DFT results

formula	space group	system	method	remark	result	lab value
Al2Se3	Cmc21	-	LDA	-	cell volume per atom 22.2 Å³/atom	Al2Se3 (Cc): volume 24.63 Å³/atom (diffraction)
SrMgPt2Zn	I-4m2	neutral Zn-on-Pt antisite, 25-atom cell	SCAN+rVV10	-	electronic density of states near the Fermi level (within about 0.4 eV) 0.371 states/eV per atom	-
tetragonal ordered Cs₁.₅K₀.₅S	#115	V_K× center, periodic cell with 24 atoms	r2SCAN	-	cell spin magnetic moment 1 μ_B; largest on-site spin moment 0.168 μ_B	-
rhombohedral In₂Ga₂N₃As	#160	V_N× center (next to 1 Ga and 3 In), periodic cell with 32 atoms	PBEsol	-	electronic density of states near the Fermi level (within about 0.4 eV) 0.141 states/eV per atom	-
Ag6Al	C2/m	(001) surface, 18.8 Å film	PBEsol	-	work function Φ 4.21 eV	-
cubic perovskite BaZrO₃	-	Rh_Zr center, 1/7 substitution	HSE06	doubtful: two programs disagree under PBEsol	substitution energy E_sub 8.75 eV	-
CoAu₅	-	film, in (101) orientation,, thickness ≈ 11 Å, indexed as {331} in the underlying cubic cell, Zn substituted for the outermost Au	PBEsol	-	mean nearest-neighbor separation 2.579 Å; out-of-plane distance between the outermost atoms 9.540 Å; distance from a substituent to the closest unsubstituted atom of the slab 2.499 Å	-
(001) cubic ZnO₂ surface	#205	film thickness 9.8 Å	PBEsol	-	surface energy γ 0.70 J m⁻²	-